Computed values

formula & symmetry & case & method & result & measured \\
\hline
carbon dioxide-III & Cmce, No. 64 & - & r²SCAN+D3(BJ) & calculated minimum direct band gap 7.818 eV & - \\
wurtzite CdS & P63mc & +4.5% shear strain between [0001] and [11-20] & HSE06 & calculated bandgap 2.13 eV & unstrained CdS (P63mc): band gap = 2.42 eV \\
Fe4Sb4Se3S & P1 & at 5 GPa & PBEsol & volume per atom 16.5 A^3/atom & - \\
rhombohedral ordered ZnS0.5Se0.5 & R3m, No. 160 & at p = 4.5 GPa & PBEsol & volume per atom 19.6 A^3/atom & - \\
hexagonal ScTl3C3 & P6_3/mmc, No. 194 & - & PBEsol & ΔH_f 1.03 eV atom⁻¹ & - \\
α-silver gallium oxide & R-3m, No. 166 & - & r2SCAN & volume per atom 12.0 A^3/atom & AgGaO2 (Pna21): volume = 13.59 Å³/atom (293 K, diffraction) \\
CaPb2 & R-3m & - & LDA & elastic stiffness constant C13 27.93 GPa; elastic stiffness constant C33 65.23 GPa; elastic stiffness constant C44 29.60 GPa; ν_H 0.266; longitudinal sound speed in the polycrystalline material 2.937 km/s; polycrystalline transverse sound velocity 1.659 km/s & - \\
cubic Rh2AgGe & Pm-3m, No. 221 & - & SCAN+rVV10 & electronic density of states near the Fermi level (within about 0.4 eV) 0.515 states/eV per atom & - \\